{"compound": "β-nickel monoaluminide", "system": "(110) surface plane, thickness t = 12.3 Å", "method": "DFT (r2SCAN)", "work function [eV]": 4.9, "measured": "work function = 4.81 eV (CsCl structure (B2), (110) face, photoemission low-energy cutoff)"}
{"compound": "MgNiO2", "space_group": "R-3m", "system": "(11-20) surface, 7.4 Å film", "method": "PET-OMat-S (machine-learned potential)", "surface energy per unit area [J m⁻²]": 2.1}
{"compound": "ordered Hg₀.₈Zn₀.₂Se", "space_group": "R3m", "system": "(112̄0) surface plane, thickness t = 8.5 Å", "method": "LAK", "ionization potential [eV]": 5.6}
{"compound": "3R-LaCuO₂", "system": "(112̄0) surface plane, thickness t = 7.6 Å", "method": "DFT (PBEsol)", "electron affinity χ [eV]": 1.6}
{"compound": "dilithium chromate", "space_group": "Cmcm", "system": "substitutional vanadium impurity at the Cr site, doped with 12.5% vanadium", "method": "r²SCAN+rVV10", "net magnetic moment of the simulation cell (spin only) [μ_B]": 1, "highest spin moment of any atom [μ_B]": 0.235}
{"compound": "Ta2NbC3", "space_group": "C2/m", "system": "(100) surface, 6.7 Å film", "method": "DFT (PBEsol)", "N(E) within ~0.2 eV of E_F [states/eV per atom]": 0.347}
{"compound": "CoNiSi4", "space_group": "P4/mmm", "system": "(101) surface, 12.3 Å film", "method": "DFT (PBE)", "N(E) within ~0.2 eV of E_F [states/eV per atom]": 0.263}
{"compound": "MnHgSSe", "space_group": "P3m1", "system": "(11-20) surface, 8.3 Å film", "method": "DFT (PBEsol)", "electron affinity χ [eV]": 4.7}
{"compound": "MoSiC₂", "space_group": "P3m1", "system": "substitutional As impurity at the C site (next to 4 Mo), 1/16 substitution", "method": "DFT (PBEsol)", "N(E) within ~0.4 eV of E_F [states/eV per atom]": 0.388}
{"compound": "rock-salt lead monoselenide", "space_group": "Fm3̄m", "system": "(001) surface plane, thickness t = 15.3 Å", "method": "DFT (LDA)", "ionization potential [eV]": 4.7}
{"compound": "B₃N₂P", "space_group": "P3m1", "system": "substitutional O impurity at the N site (site 1 of 2), doped with 25% oxygen", "method": "GFN1-xTB (tight binding)", "N(E) within ~0.4 eV of E_F [states/eV per atom]": 0.082}
{"compound": "ordered Ge₀.₂₅Si₀.₇₅", "space_group": "R3m", "system": "(112̄0) surface plane, H-capped slab of thickness 11.6 Å", "method": "DFT (PBEsol)", "electron affinity χ [eV]": 3.7}